Computed values

At the DFT (r2SCAN) level, a P-for-C substitution (PC) (next to 3 Ti and 3 Zr) in ZrTi2C3 in P-3m1 (1 in 12) shows a lattice constant a of 3.202 Å, a lattice constant c of 7.803 Å, a mean distance from the doped site to its 6 nearest neighbours of 2.394 Å and a change in volume per atom of 3.811 %.
At the DFT (PBEsol) level, the (100) facet of CrCS in Pmn21 (4.3 Å film) (remark: doubtful: the cell's symmetry or starting geometry may have kept it from a lower structure) shows an electron affinity of 4.2 eV.
According to WC, a free-standing 2D crystal of HfSn3S6Se2 has an electron affinity of 5.8 eV.
According to PET-OMat-S (machine-learned potential), Fe3CoNi2 in Pmmm has a volume of 11 Å³/atom.
According to r2SCAN+rVV10, ordered Sn0.5Ge0.5 in Pm has a density of states within about 0.4 eV of the Fermi level of 0.064 states/eV per atom.
At the HSE06@PBE level, MgBe3O4 in Cm shows a calculated band gap of 7.3 eV.
According to DFT (PBE), a neutral Ta vacancy (site 1 of 3) in Ta5MoN6 in P-31m (36-atom cell) has a density of states within about 0.4 eV of the Fermi level of 0.315 states/eV per atom.
At the PBE+D3(BJ) level, SnPtS4 in P2/m shows a lowest optical phonon at the zone centre (negative if imaginary) of 101.0 cm⁻¹.
At the PET-MAD-S 1.6 (machine-learned potential) level, the (001) facet of paracostibite (CoSbS) (11.5 Å film) shows a surface energy of 0.9 J/m2.
At the DFT (PBEsol) level, the (100) facet of ordered Zr0.5Ti0.5O2 in C2/m (12.1 Å film) shows a calculated smallest direct gap of 3.096 eV. In experiments on bulk Zr0.5Ti0.5O2 (alloy, Pbcn), the band gap is 3.65 eV (diffuse reflectance at room temperature).
According to DFT (LDA), the (0001) facet of Bi-I (15.3 Å film) has a calculated band gap of 0.0 eV. Experiment gives bulk Bi (R-3m) a smallest direct gap of 0.01 eV (semimetal, gap at L point, approximate).
According to PET-MAD-S 1.6 (machine-learned potential), In3Ga3Sb5As in Cm has a longitudinal speed of sound in a polycrystal of 3.782 km/s, a transverse speed of sound in a polycrystal of 2.111 km/s and an elastic Debye temperature of 223.2 K.
According to r2SCAN+rVV10, a sheet of MoSSe in P-3m1 (1 layer) (remark: doubtful) has an ionization energy of 6.2 eV.
At the DFT (PBE) level, ordered K2NaAlAs0.5P1.5 in Cm shows a static permittivity of 12.
At the vdW-DF-C09 level, a neutral vacancy on the P sublattice (VP) (site 2 of 8) in ordered In0.25Ga0.5Al0.25P in R3m (48-atom cell) (remark: doubtful) shows a net spin moment of the cell of 0.493 μB and a largest spin moment on one atom of 0.093 μB.
At the DFT (PBE) level, the (010) surface of Pt2GeSi in P21/m (7.3 Å film) shows a density of states within about 0.2 eV of the Fermi level of 0.396 states/eV per atom.
At the PET-OMAD-S (machine-learned potential) level, LaRu3SiGe in P63/mmc shows a volume of 17 Å³/atom.
According to HSE06@PBE, ZrSiO4 in I-4m2 has a calculated smallest direct gap of 5.205 eV.
At the DFT (PBE) level, the (100) facet of YAgTe2 in P-421m (13.8 Å film) shows an electron affinity of 4.4 eV.
At the PET-OMat-S+D3(BJ) (machine-learned potential) level, HgMgZn2S2Se2 in P1 shows a transverse speed of sound in a polycrystal of 1.996 km/s and an elastic Debye temperature of 233.9 K.
According to DFT (LDA), D022 TaPd3 in I4/mmm (remark: doubtful: it includes the strain energy of another functional's geometry) has an energy of formation of -0.5 eV/atom. When TaPd3 (I4/mmm) is measured, the formation enthalpy is -144.4 kJ/mol (direct synthesis calorimetry at 1473 K).
At the DFT (PBEsol) level, the (110) facet of zinc-blende InP in F-43m (12.6 Å film) shows an ionization energy of 5.3 eV. When it is measured, the ionisation energy is 5.68 eV (single crystal, (110) face, photoelectric threshold).
According to AM05, the (0001) facet of In2O3 in P3121 (4.9 Å film) has a calculated band gap of 1.0 eV. In experiments on bulk In2O3 (Ia-3), the band gap is 2.95 eV (ceramic, diffuse reflectance).
According to PET-OMAD-S (machine-learned potential), a Sn-for-As substitution (SnAs) (site 2 of 2) in TiP-type ZrAs (1 in 16) has a substitution energy of 1.5 eV.
According to MACE-MPA-0 (machine-learned potential), Ga2Al2N3P in P3m1 (remark: without LO-TO splitting) has a top optical phonon of 671 cm-1.
According to MACE-MPA-0 (machine-learned potential), the (10-10) surface of CdCoO2 in R-3m (5.3 Å film) has a surface energy of 0.9 J/m2.
At the r2SCAN+rVV10 level, a Pb-for-Al substitution (PbAl) (next to 3 Al and 11 Li) in Li5Al4 in C2/m (1 in 32) shows a substitution energy of -0.1 eV.
According to DFT (PBE), the (100) facet of tetragonal WO3 in P4/ncc (8.0 Å film) has a surface energy of 0.8 J/m2.
At the DFT (PBEsol) level, a F-for-N substitution (FN) (next to 2 Hf and 4 Zr) in ordered Hf0.5Zr0.5N in P4/mmm (1 in 16) shows a substitution energy of 0.8 eV.
At the DFT (PBE) level, a free-standing 2D crystal of ordered Hf0.25Zr0.75S3 shows an ionization energy of 5.9 eV.
According to DFT (PBE), the (001) facet of rock-salt ZrC (4.7 Å film) (remark: doubtful) has a work function of 3.0 eV. As measured, ZrC (Fm-3m) has a work function of 3.8 eV.
At the HSE06@PBE level, the (010) facet of InGaAlAs3 in Cm (8.3 Å film) shows a calculated smallest direct gap of 1.839 eV.